| Crystal | Space group | System | Theory | Remark | Result | experiment |
|---|---|---|---|---|---|---|
| Au contact to GaP(110) with 3 monolayers of interfacial ZnS | - | - | PBEsol line-up and work functions (HSE06 valence edge cancels) | - | pinning factor S 0.30 | - |
| HO–Si(O)(O)–Si–H dimers | - | - | PBE | - | strain and steric energy penalty 0.50 eV per dimer | - |
| Ca-Lu-Pd compound CaLuPd₂ | Fm3̄m | - | r2SCAN | - | magnetic moment 0.00 μB/atom | - |
| CuAl2-type Ta₂Ni | - | (211) surface plane, nonmagnetic calculation | r2SCAN | - | E_surf 2.78 J m⁻² | - |
| −2.5%-strained Si(111) with a mixed 2:1 Cl/H termination | - | - | PBEsol | - | energy of grafting -0.437 eV per site | - |
| Ba-La-Ac-In compound Ba₂La₃Ac₃In₈ | Pm3̄m | - | r2SCAN+rVV10 | - | E_f -0.55 eV/atom | - |
| rock-salt MgS | Fm-3m | - | HSE06 | - | calculated smallest direct band-gap energy Eg,dir 4.89 eV | - |
| CaPb2UO6 | P21/c | - | r2SCAN | - | ρ_calc 8.32 g/cm^3; formation energy with respect to competing phases 61 meV/atom; cohesive energy per atom 5.55 eV/atom | - |
| SmPt2Si2 | P4/nmm | - | r2SCAN | - | E_f -1.19 eV/atom | - |
| CoSi₂/Si (type A, 2/3 B in plane 2, doping 3 × 10²⁰ cm⁻³) | - | - | PBEsol interface lineup with HSE06 bulk band edges including spin-orbit coupling | - | energy barrier for electrons 0.792 eV | - |
| Ge₂TeSe | Pm | - | r2SCAN+D4 | - | ρ_calc 5.59 g/cm^3 | - |
| Hf-doped Ru Σ7(213̄0) GB | - | - | PBE | - | ideal work of separation 5.07 J m⁻²; mean solute segregation energy -2.03 eV per solute; embrittling potency ΔE_emb -0.352 eV per solute; segregation energy of the least strongly bound solute atom -2.03 eV | - |
| epsilon-bismuth trioxide | - | - | HSE06 | - | calculated band gap 3.27 eV | Bi2O3 (α): band gap = 2.85 eV (indirect) |
| thallium bismuth copper sulfide (TlBi₂CuS₄) | R3m | - | r2SCAN | - | calculated smallest direct band-gap energy Eg,dir 0.54 eV | - |
| thallium strontium lead fluoride (Tl₂Sr₃Pb₂F₁₂) | C2/m | - | PBEsol | - | cell volume per atom 18.4 A^3/atom | - |
| (001) face of TiN modified by adding 1 chlorine and 2 hydrogen atoms and removing 1 nitrogen (geometry 599807) | - | - | Our DFT code (PBEsol) | - | ΔE vs. initial structure -0.37 eV | - |
| GaP incorporating 40% AlP and 10^19.3 beryllium atoms per cm³, grown at 1000 °C with anion share 0.9 under a hydrogen pressure of 10^−1 bar and subsequently heat-treated at 550 °C | - | - | VASP (PBEsol with hybrid band edges) | - | log10 of the hole concentration in cm⁻³ 18.42; log10 of the compensating charge concentration in cm⁻³ 19.21; supersaturation (μ − μ_sat) 0.177 eV | - |
| lanthanum silver silicide (LaAgSi) | P6₃/mmc | - | r2SCAN | - | formation energy with respect to competing phases -23 meV/atom; N(EF) 0.15 per eV per atom | - |
| AcB3O6 | C2/c | - | r2SCAN | - | ρ_calc 5.28 g/cm^3; formation energy with respect to competing phases 12 meV/atom; cohesive energy per atom 6.90 eV/atom | - |
| La-Y-Ru-Ir compound LaYRu₃Ir | P3̄m1 | (0001) surface plane | PBE | - | E_surf 1.32 J m⁻² | - |
| Ni-Ga compound Ni₂Ga | P2/m | - | r2SCAN | the magnetic order is undecided | magnetic moment 0.07 μB/atom | - |
| strontium cadmium bromide (SrCd₂Br₆) | P3̄1m | - | r2SCAN | - | mh* along the heaviest direction 5.45 m_0; separation ΔE between the top valence band and the next lower band at the hole band edge 0.24 eV; minimum interband spacing to the next-higher band over near-edge electron states 0.79 eV; minimum energy spacing between the highest and second-highest valence bands near the band edge 0.00 eV; magnitude of the exchange splitting of the conduction band edge 0.00 eV; energy separation between the VBM and the opposite-spin valence band edge 0.00 eV | - |
| MoSi2-type TaNi₂ | - | (001) surface plane, nonmagnetic calculation | PBE | - | workfunction 5.00 eV | - |
| Ta-Pt compound TaPt | Cmcm | (110) surface plane | PBE | - | E_surf 2.05 J m⁻² | - |
| K₂TiTeO₆ | Fm3̄m | - | r2SCAN+rVV10 | - | E_f -2.17 eV/atom | - |
| Hg₃O₂Cl₂ | P2₁/c | - | HSE06 | - | calculated band gap 1.34 eV | - |
| CuTe₂Br | P2₁/c | - | r2SCAN+rVV10 | - | cell volume per atom 28.8 A^3/atom | volume = 28.44 Å³/atom (diffraction) |
| monoclinic cobalt diantimonide | - | (100) surface plane | PET-MAD, on a structure that it relaxed and DFT didn't | - | E_ads(C) (MLIP relaxation and energy) 3.69 eV; ΔE_ads of CO (ML potential for both geometry optimisation and energy) -1.80 eV; difference in adsorption energies (C minus CO) from geometry optimisation with a machine-learned force field 5.49 eV | - |
| CsKSi₂H₆ | R3̄m | - | r2SCAN | - | E_f -0.17 eV/atom | - |
| Nb2TeSe2O12 | C2 | - | HSE06+D3 | - | calculated smallest direct band-gap energy Eg,dir 4.50 eV; ρ_calc 4.65 g/cm^3 | - |
| Ba₃ScTe₂S₃ | P6₃/mcm | - | r2SCAN+rVV10 | - | ρ_calc 4.97 g/cm^3; cohesive energy per atom 4.94 eV/atom; N(EF) 0.184 per eV per atom | - |
| calcium polonide (CaPo) | Fm3̄m | - | r2SCAN+rVV10 | - | magnetic moment 0.00 μB/atom | - |